First-principles data

According to GGA-PBEsol, ScAlTa$_{2}$O$_{8}$ [P2] (same cell size and shape as LuAlTa$_{2}$O$_{8}$) has a median energy of optical excitations of 7.615 eV.

According to r²SCAN, A15 V3Ge [Pm-3n] (+1.5% uniaxial strain along [110]) has a cell volume per atom of 13.3 Å³ per atom. When unstrained V3Ge (Pm-3n) is measured, the volume is 13.65 Å³/atom (diffraction).

At the optPBE-vdW level, Ru$_{4}$CoCu$_{3}$Al$_{8}$ [Amm2] shows a cell volume per atom of 13.4 Å³ per atom.

At the vdW-DF-C09 level, YIr$_{2}$Si$_{2}$ [P4/nmm] ([001] axis strained by +2.4%, remaining dimensions unchanged) shows an electronic density of states near the Fermi level (within about 0.2 eV) of 0.540 states/eV per atom.

According to PET-OMat-S (machine-learned potential), MgGa$_{2}$Te$_{4}$ [Fmm2] has a cell volume per atom of 33.1 Å³ per atom.

At the HSE level, BeMgO$_{2}$ [I$\bar{4}$2d] shows a bulk modulus B$_{0}$ of 167 GPa.

According to GGA-PBEsol, Ag$_{2}$SrO$_{2}$ [P$\bar{3}$m1] has a density ρ of 7.215 g/cm3, an average nearest-neighbor distance ⟨d$_{NN}$⟩ of 2.398 Å, a unit cell dimension a of 3.602 Å, a unit cell dimension c of 6.869 Å and a mean bond length between the Ag site and its 7 nearest neighbours of 2.629 Å.

At the r²SCAN level, SnSiGeO$_{6}$ [P1] ((010) plane strained biaxially by +0.8%) shows a strain energy E$_{s}$ of 0.155 meV/atom and an average in-plane normal stress (+ tensile, − compressive) of 0.432 GPa.

At the r2SCAN+D3(BJ) level, 2H-TaSe2 [P63/mmc] (-3% uniaxial strain along [11-20], other dimensions held) shows an average nearest-neighbor distance ⟨d$_{NN}$⟩ of 2.572 Å, a distance from selenium to the closest atom in its first coordination shell of 2.572 Å and a maximum distance from Se to its first-shell neighbors of 2.592 Å.

According to MACE-MPA-0 (machine-learned potential), RbCrS$_{2}$O$_{8}$ [P$\bar{3}$] has a bulk modulus B$_{0}$ of 31 GPa.

According to r²SCAN, nickeline (NiAs) [P6$_{3}$/mmc] ((0001) plane strained biaxially by +2.25%, remaining dimensions unchanged) has an average nearest-neighbor distance ⟨d$_{NN}$⟩ of 2.468 Å, a distance from arsenic to the closest atom in its first coordination shell of 2.468 Å and a maximum distance from As to its first-shell neighbors of 2.468 Å.

According to RS-DDH, LaYO$_{3}$ [P$\bar{6}$m2] ((0001) plane strained biaxially by +1.6%) has a calculated smallest direct gap of 4.416 eV.

At the r2SCAN+rVV10 level, C$_{6}$H$_{9}$N$_{5}$Pd [P$\bar{1}$] shows a m$_{e}$* of 5.21 mₑ.

According to HSE, K$_{4}$AuCuAsP [Cm] has a m$_{e}$* of 0.41 mₑ.

According to LDA+U, Ce$_{2}$CN$_{2}$O$_{2}$ [P$\bar{3}$m1] has a calculated bandgap energy of 0.00 eV.

According to LAK, HgScAu [Cmcm] has an electronic density of states near the Fermi level (within about 0.4 eV) of 0.525 states/eV per atom.

According to GGA-PBEsol, Cu$_{3}$IrAl$_{8}$ [Pm$\bar{3}$m] has a cell volume per atom of 16.0 Å³ per atom.

According to rVV10, C$_{2}$H$_{4}$N$_{2}$NiSe$_{4}$ [P2$_{1}$/c] (remark: without LO-TO splitting) has a highest Γ-point phonon frequency of 3315 cm-1.

At the HSE level, Sn2Cd4Se3Te3 [Cm] shows a cell volume per atom of 33.0 Å³ per atom.

According to MACE-MPA-0 (machine-learned potential), CsCaI$_{3}$ [Cmcm] has a bulk modulus B$_{0}$ of 13 GPa.

According to rev-vdW-DF2, Zr$_{3}$VS$_{2}$Se$_{6}$ [P3m1] has a formation enthalpy of -1.23 eV per atom.

At the r²SCAN level, TaCr$_{3}$Al$_{2}$C$_{2}$ [P3m1] shows an elastic tensor component C$_{33}$ of 356.3 GPa, an elastic tensor component C$_{44}$ of 152.1 GPa, a Poisson's ratio from the Hill-averaged bulk and shear moduli of 0.216, a longitudinal wave speed c$_{L}$ in a polycrystal of 7.291 km s⁻¹, a transverse wave speed c$_{T}$ in a polycrystalline solid of 4.390 km s⁻¹ and a θ$_{D}$ from the mean sound velocity of 634.6 K.

At the r²SCAN level, Co$_{3}$Pt$_{5}$ [Cmmm] (AFM, alternating (100) planes) shows an electronic density of states near the Fermi level (within about 0.4 eV) of 0.776 states/eV per atom and a largest local spin magnetic moment μ$_{spin}$ of 2.280 Bohr magnetons.

At the PET-MAD-S 1.6 (machine-learned potential) level, Sc$_{3}$GeN$_{2}$ [P6$_{3}$/mmc] shows a formation enthalpy of -1.73 eV per atom.

At the r²SCAN level, Cs$_{3}$NbO$_{4}$ [Imm2] ((001) plane strained biaxially by +1.5%) shows a m$_{e}$* of 0.55 mₑ.

At the r2SCAN+D3(BJ) level, C$_{6}$H$_{4}$BCl$_{3}$N$_{2}$S [C2/m] (remark: doubtful) shows a harmonic mean of the directional hole effective masses of 2.479 mₑ.

According to r²SCAN, PtCo$_{3}$Ni [R3m] (+1.5% uniaxial deformation along [010]) has a net magnetic moment μ of 1.31 μB per atom.

According to HSE, ordered Ta$_{0.25}$Nb$_{0.75}$B [Pm$\bar{3}$m] (+1.6% uniaxial deformation along [110]) has a calculated bandgap energy of 0.00 eV.

According to TM, AuVF$_{6}$ [R$\bar{3}$] has a cell volume per atom of 13.0 Å³ per atom.

According to WC, Sr$_{2}$MnTaO$_{6}$ [Fm$\bar{3}$m] has an electronic density of states near the Fermi level (within about 0.2 eV) of 0.196 states/eV per atom, an electron spin polarization in an energy window around E$_{F}$ of 77.97 % and a largest local spin magnetic moment μ$_{spin}$ of 3.217 Bohr magnetons.

According to r²SCAN, NbWCd2N4 [P-6m2] (at 7.5 GPa) has a unit cell dimension a of 3.013 Å, a unit cell dimension c of 11.54 Å, a density ρ of 10.21 g/cm3, an average nearest-neighbor distance ⟨d$_{NN}$⟩ of 2.193 Å, a distance from niobium to the closest atom in its first coordination shell of 2.144 Å and a maximum distance from Nb to its first-shell neighbors of 2.144 Å.

At the DFT-LDA level, MnGaGe [P4/nmm] (no spin) (remark: doubtful: it includes the strain energy of another functional's geometry) shows a ΔE vs. FM start of -104.2 meV per Mn atom.